Task: estimate the r²SCAN+rVV10 result for In4Sb3Te (P-43m).
Answer: cell volume per atom 36.4 Å³/atom

Measurements on SrAu3Ge (P4/nmm) find a volume of 21.52 Å³/atom (110 K, diffraction).
Task: estimate the PBE result for SrAu3Ge (P4mm).
Answer: cell volume per atom 22.9 Å³/atom

Task: estimate the rev-vdW-DF2 result for ordered GeBr0.5Cl3.5 (R3m).
Answer: cell volume per atom 30.6 Å³/atom

Task: estimate the r2SCAN result for Sc2Hf5Ir3 (P4/mbm).
Answer: cell volume per atom 20.6 Å³/atom

As measured, LaS2 (Pnma) has a volume of 22.93 Å³/atom (diffraction).
Task: estimate the r2SCAN result for alpha-LaS2 (P21/c).
Answer: cell volume per atom 23.4 Å³/atom

As measured, Pb(SCN)2 (C2/c) has a volume of 18.62 Å³/atom (diffraction).
Q: What does r²SCAN+rVV10 give for Pb(SCN)2 (C2/c)?
A: The cell volume per atom is 18.3 Å³/atom.

Q: What does r2SCAN give for AcHO (R-3m)?
A: The cell volume per atom is 17.7 Å³/atom.

Task: estimate the r²SCAN+D4 result for C2H4O2N2 (P-1).
Answer: cell volume per atom 8.2 Å³/atom

Q: What does r2SCAN give for Li2PbSn (I4/mmm)?
A: The cell volume per atom is 21.8 Å³/atom.

Task: estimate the r²SCAN+rVV10 result for Li3Be2I7 (C2/m).
Answer: cell volume per atom 30.7 Å³/atom

Task: estimate the r2SCAN result for LuReB2 (Pnma).
Answer: cell volume per atom 12.1 Å³/atom

Q: What does r²SCAN+rVV10 give for BaC2O2N2 (barium cyanate) (R-3)?
A: The cell volume per atom is 13.8 Å³/atom.

Q: What does PBE give for Li2InGa2 (R-3m)?
A: The cell volume per atom is 18.8 Å³/atom.

Task: estimate the PBEsol result for Ca2AgAl7 (P4mm).
Answer: cell volume per atom 20.3 Å³/atom

Q: What does r2SCAN give for YBr4O(ClO2) (Pc)?
A: The cell volume per atom is 24.2 Å³/atom.

Measurements on Pd2Ga (Pnma) find a volume of 14.54 Å³/atom (diffraction).
Q: What does r²SCAN+rVV10 give for Pd2Ga (Pnma)?
A: The cell volume per atom is 14.4 Å³/atom.